Ag$_{5}$CuSn$_{2}$ in Immm, +2.4% (010) biaxial strain by DFT (r2SCAN) => density of states within about 0.2 eV of the Fermi energy 0.320 states/eV per atom
delafossite CuAlO$_{2}$ in R$\bar{3}$m, -1.2% (0001) biaxial strain by DFT-PBE => ΔE vs. the undeformed cell 3.408 meV/atom, average in-plane stress (tensile positive) -4.197 GPa
ScTlS$_{2}$ in P6$_{3}$/mmc, -2% (10$\bar{1}$0) biaxial strain by DFT (LDA) => atomic volume 21.0 Å^3/atom
AlBNP in P3m1 by hybrid DFT (HSE06) => calculated bandgap 0.00 eV
MgCo6Ge6 in P6/mmm, -3% biaxial strain in the (0001) plane by DFT-PBEsol => ε$_{⊥}$ (normal to the (0001) plane) 1.551 %
RbI$_{3}$ in I4/mmm by PET-MAD-S 1.6 (machine-learned potential) (remark: without LO-TO splitting) => highest Γ-point phonon frequency 128 cm-1
c-ZrO$_{2}$ by PBE+SOC => atomic volume 11.2 Å^3/atom [lab value: volume 10.99 Å³/atom (diffraction)]
Ba$_{3}$Sn$_{2}$TiO$_{9}$ in P4/mmm by DFT-PBEsol => E$_{f}$ -2.59 eV atom⁻¹
Ni$_{11}$Ge$_{2}$Te$_{4}$ in P4mm, at a pressure of 4 GPa by r2SCAN+SOC => calculated bandgap 0.00 eV
HfTiV$_{2}$Si$_{4}$ in Pm by PET-OMat-S (machine-learned potential) => bulk modulus K 157 GPa
TaO2 in R-3m by r2SCAN+rVV10 => atomic volume 12.1 Å^3/atom [lab value: TaO2 (I41/a): volume 11.31 Å³/atom (diffraction)]
Al$_{3}$B$_{3}$N$_{5}$P in Cm by HSE06@PBE => calculated bandgap 1.77 eV
ordered Zn$_{0.25}$Cd$_{0.75}$S in Cm, uniaxially strained by +2% along [001] by DFT-PBEsol => longest S bond length in the first coordination shell 2.557 Å, average lateral strain -0.699 %
Ta2NbVO10 in Pm, +1% uniaxial strain along [100] by DFT (r2SCAN) => ΔE vs. the undeformed cell 0.781 meV/atom, longitudinal stress in uniaxial tension (+) or compression (−) 2.082 GPa
NaSnP in P6$_{3}$mc, +3% (10$\bar{1}$0) biaxial strain by DFT-PBE => c lattice constant 12.10 Å, density 3.478 g cm⁻³, nearest-neighbor distance averaged over all atoms 2.746 Å, shortest Na nearest-neighbour distance 2.984 Å, longest Na bond length in the first coordination shell 3.012 Å, ε$_{⊥}$ (normal to the (10$\bar{1}$0) plane) -1.145 % [lab value: unstrained NaSnP (P63mc): a = 3.882, c = 11.68 Å (298 K, powder XRD)]
CsKH$_{4}$SO$_{5}$ in Cm by PBEsol+D3(BJ) (remark: doubtful) => orientationally averaged effective hole mass (harmonic average) 3.464 m_0
CrTiCN in R3m, with the lattice vectors of VTiCN by SCAN => calculated bandgap 0.00 eV
Chevrel-phase LiMo$_{6}$Se$_{8}$ in R$\bar{3}$, under biaxial strain of -4.5% in the (0001) plane, other dimensions fixed by DFT-PBE => density of states within about 0.4 eV of the Fermi energy 0.482 states/eV per atom
ordered MoS$_{1.5}$Se$_{0.5}$ in R3m, under biaxial strain of -3% in the (0001) plane, other dimensions fixed by GFN1-xTB (tight binding) (remark: doubtful: it relaxed to a cell whose proportions differ from the given one's by over 8%) => ΔE vs. the undeformed cell 19.85 meV/atom, average in-plane stress (tensile positive) -6.173 GPa
GaAl4As5 in Imm2 by DFT (LDA) => atomic volume 22.5 Å^3/atom
Ga3PBiSb in Cm by DFT-PBEsol => E$_{f}$ -0.11 eV atom⁻¹
half-Heusler TaFeSb in F$\bar{4}$3m, +0.5% (001) biaxial strain by DFT-PBEsol => atomic volume 17.1 Å^3/atom
Mn3Si in Pm-3m, on the lattice of Ni3Si by LAK (remark: doubtful) => average Fermi velocity 2.127 10⁵ m/s
NaSr$_{3}$BiO$_{6}$ in R$\bar{3}$c, uniaxially strained by +1.2% along [1$\bar{1}$00] by DFT-PBE => average electron effective mass 0.45 m_0
beta-GaS in P6$_{3}$/mmc, +4.5% (0001) biaxial strain by DFT (LDA) => calculated bandgap 0.44 eV [lab value: unstrained GaS (P63/mmc): band gap 2.5 eV]
B1 InSb, [111] axis strained by +1%, remaining dimensions unchanged by DFT-PBEsol (remark: doubtful: the k-mesh, or the interpolation on it, may be too coarse) => density of states within about 0.2 eV of the Fermi energy 0.625 states/eV per atom, average Fermi velocity 10.01 10⁵ m/s
HfN in Fm$\bar{3}$m, with the lattice vectors of TiN by PET-OMat-S (machine-learned potential) => longitudinal sound speed in the polycrystalline material 7.229 km/s, polycrystalline transverse sound velocity 3.416 km/s, θ$_{D}$^el 538.0 K [lab value: unstrained HfN (B1, Fm-3m): Debye temperature 421 K (calorimetric, computed per mole of metal atoms only, low-temperature specific heat)]
Sn3GeO8 in C2/m by DFT-PBEsol => E$_{f}$ -1.69 eV atom⁻¹
Na$_{6}$O$_{2}$BrI in P4/mmm, -0.5% (100) biaxial strain by DFT-PBE => c lattice constant 9.303 Å, density 3.083 g cm⁻³, nearest-neighbor distance averaged over all atoms 2.512 Å, shortest I nearest-neighbour distance 3.302 Å, longest I bond length in the first coordination shell 3.349 Å, ε$_{⊥}$ (normal to the (100) plane) 0.299 %
CaCl$_{2}$ in R$\bar{3}$m by DFT (r2SCAN) => calculated bandgap 5.74 eV [lab value: CaCl2 (Pnnm): band gap 10.5 eV (single crystal, XPS and quantum yield)]
21R-SiC in R3m, uniaxially strained by +0.75% along [0001] by non-SCC DFTB (tight binding) => atomic volume 10.6 Å^3/atom [lab value: unstrained SiC (P3m1): volume 10.34 Å³/atom (diffraction)]
In3Al3P4As2 in Cm by PBEsol+D3 => calculated smallest valence-to-conduction band gap at the same k-point 1.449 eV